LaHg2 in P6/mmm by PET-OMAD-S (machine-learned potential) -> bulk modulus 58 GPa
SiC in P3m1, uniaxially strained by +2% along [1-100] by PBEsol -> mean transverse strain -0.266 %
NaCl-type CaSe, -1% (001) biaxial strain by PET-OMat-S (machine-learned potential) -> mean lattice thermal conductivity at 300 K 13.95 W/(m K), lattice thermal conductivity across the c axis at 300 K 14.62 W/(m K), lattice thermal conductivity along the c axis at 300 K 12.59 W/(m K), mean lattice thermal conductivity at 300 K with a single isotope of each element 15.15 W/(m K)
MgZnO2 in P-4m2, -2% (100) biaxial strain by SCAN -> hole mass (harmonic mean over directions) 0.937 m_e, energy relative to the unstrained cell 6.726 meV/atom, mean in-plane stress, positive in tension -4.431 GPa
cubic LuH2, +1.5% (001) biaxial strain by vdW-DF-cx -> volume 10 Å³ per atom [lab value: unstrained LuH2 (Fm-3m): volume 10.62 Å³/atom (diffraction)]
ZrWN in P4/nmm by PW91 -> density of states within about 0.2 eV of the Fermi level 0.930 states/eV per atom
Li2CaPbO4 in I-42m by LAK -> mean electron mass 0.59 electron masses
akimotoite (MgSiO3) in R-3 by r2SCAN -> mean electron mass 0.39 electron masses
elpasolite Cs2NaYF6 in Fm-3m by PET-OMAD-S (machine-learned potential) -> shear modulus (Hill average) 19.09 GPa, Young's modulus (Hill average) 48.60 GPa, elastic constant C11 60.80 GPa, elastic constant C12 23.11 GPa, elastic constant C44 19.25 GPa, Poisson's ratio (Hill average) 0.273
K2S in Fm-3m, at 3 GPa by HSE06@PBE -> calculated smallest direct gap 4.074 eV
B2 IrAl in Pm-3m, at 10 GPa by PBE -> Poisson's ratio (Hill average) 0.327, longitudinal speed of sound in a polycrystal 5.500 km/s, transverse speed of sound in a polycrystal 2.788 km/s, elastic Debye temperature 393.8 K
RbYS2 in R-3m by PET-OMAD-S (machine-learned potential) -> elastic constant C44 26.79 GPa, Poisson's ratio (Hill average) 0.245, longitudinal speed of sound in a polycrystal 4.636 km/s, transverse speed of sound in a polycrystal 2.693 km/s, elastic Debye temperature 298.9 K
KBiS2 in R-3m by PBEsol -> volume 27 Å³ per atom [lab value: volume 27.18 Å³/atom (293 K, diffraction)]
HfTa3Al2C2 in P3m1 by PET-OMat-S (machine-learned potential) -> lowest optical phonon at the zone centre (negative if imaginary) 57.02 cm⁻¹
OsO2 in P42/mnm, at 5 GPa by PBE -> density of states within about 0.2 eV of the Fermi level 0.463 states/eV per atom
Mo2CGe in P-6m2 by PBEsol -> density of states within about 0.2 eV of the Fermi level 0.411 states/eV per atom, mean Fermi velocity 4.417 10⁵ m/s, shear modulus (Hill average) 152.1 GPa, Young's modulus (Hill average) 382.6 GPa, elastic constant C11 408.3 GPa, elastic constant C12 169.8 GPa